Simulation summary

face-centered cubic elemental lead was studied in DFT (PBEsol), where its elastic stiffness c44 equals 19.40 GPa. Experimentally, it has a C44 of 15 GPa (single crystal, 298 K).
Ag2In2TeSe3 [Fmm2] was studied in DFT (PBEsol), where its shear modulus (VRH average) equals 14.14 GPa, its Young's modulus E in the Hill approximation equals 38.84 GPa, its Poisson's ratio (Voigt–Reuss–Hill average) equals 0.374, its longitudinal acoustic velocity (polycrystalline average) equals 3.454 km s⁻¹, its polycrystalline transverse sound velocity equals 1.551 km s⁻¹ and its Debye temperature (elastic) equals 170.3 K.
SnHg2Zn2S5 [Imm2] was studied in DFT (PBEsol), where its conduction-band effective mass equals 0.35 m_e.
L12 Ni3Fe (biaxially strained by -3% in the (001) plane) was studied in DFT (PBE), where its average volume per atom equals 10.8 Å^3/atom. In the lab, unstrained Ni3Fe (Pm-3m) shows a volume of 11.14 Å³/atom (diffraction).
Within DFT (PBEsol), Sc4IrCuAl2 [R-3m] (biaxially strained by +1% in the (0001) plane) is found to have a DOS near EF (about ±0.2 eV) of 0.614 states/eV per atom.
Within WC, dicopper selenide [Pn-3m] is found to have a harmonic mean of the directional hole effective masses of 0.780 m_e, an elastic stiffness c11 of 56.66 GPa, an elastic stiffness c12 of 56.91 GPa and an elastic stiffness c44 of -3.82 GPa. Measurements on Cu2Se (phase not stated) find a hole mass of 0.5 m_e (300 K).
ScIn2AlO6 [P-6m2] was studied in r2SCAN meta-GGA, where its elastic stiffness c33 equals 293.4 GPa, its elastic stiffness c44 equals 88.01 GPa, its Poisson's ratio (Voigt–Reuss–Hill average) equals 0.319, its longitudinal acoustic velocity (polycrystalline average) equals 7.201 km s⁻¹, its polycrystalline transverse sound velocity equals 3.709 km s⁻¹ and its Debye temperature (elastic) equals 542.2 K.
In2GaAs3 [P3m1] was studied in HSE06 hybrid DFT, where its calculated VBM–CBM gap equals 0.35 eV.
Within PW91, Cd6S3SeTe2 [P3m1] is found to have an E_f of -0.55 eV atom⁻¹.
AlGeSiO6 [P2] (biaxially strained by -1.6% in the (001) plane) was studied in DFT-LDA, where its cell parameter a equals 5.117 Å, its lattice constant b equals 5.826 Å, its c-axis length equals 5.314 Å, its density equals 2.639 g/cm^3, its average nearest-neighbour interatomic distance equals 1.660 Å and its shortest bond length from Ge to its first coordination sphere equals 1.722 Å.
Within DFT-LDA, Hf2ZrNiSi4 [Pm] (+2% [010] uniaxial strain, lateral dimensions fixed) is found to have a calculated VBM–CBM gap of 0.00 eV.
TiTa2Nb2N5 [R3m] (8 GPa) was studied in revPBE, where its DOS near EF (about ±0.2 eV) equals 0.443 states/eV per atom.
Within r2SCAN meta-GGA, LaTiAl2O6 [R32] is found to have an E_f of -3.22 eV atom⁻¹.
TaInO2 [P-6m2] was studied in PW91, where its softest optical mode frequency at q = 0 (negative if unstable) equals 35.99 cm^-1.
Within AM05, HfZrTaN3 [P3m1] is found to have a calculated VBM–CBM gap of 0.00 eV.
Within PBE+U, Fe7PbO12 [C2/m] is found to have an average volume per atom of 10.9 Å^3/atom.
Ba2ZrTiO6 [Fm-3m] was studied in GLLB-SC (remark: doubtful), where its harmonic mean of the directional hole effective masses equals 1.497 m_e.
Within DFT-LDA, Ba2SrTi3O9 [P4mm] is found to have a calculated VBM–CBM gap of 1.76 eV.
Within PET-OMAD-S (machine-learned potential), Nb3CN2 [Pmmn] (remark: without LO-TO splitting) is found to have a maximum zone-center phonon frequency (no LO-TO splitting) of 648 cm^-1.
Within PBE+U, Ba3MnGaO6 [R-3c] is found to have a cell parameter a of 10.28 Å and a c-axis length of 11.22 Å.
Within rSCAN, ScTaFe3Pt3 [P-4m2] (remark: doubtful: it includes the strain energy of another functional's geometry) is found to have an E_f of -0.54 eV atom⁻¹.
Within DFT (PBE), MnZnOS [P3m1] (-1.5% strain applied along the [0001] axis) is found to have a magnetic moment of 1.25 μB/atom.
Rb2AuInI6 [P4/mmm] was studied in PET-OMat-S (machine-learned potential), where its average volume per atom equals 42.5 Å^3/atom.
FeCo2Ni [Cmmm] (biaxially strained by -1% in the (001) plane) was studied in MACE-MPA-0 (machine-learned potential), where its average volume per atom equals 11.1 Å^3/atom.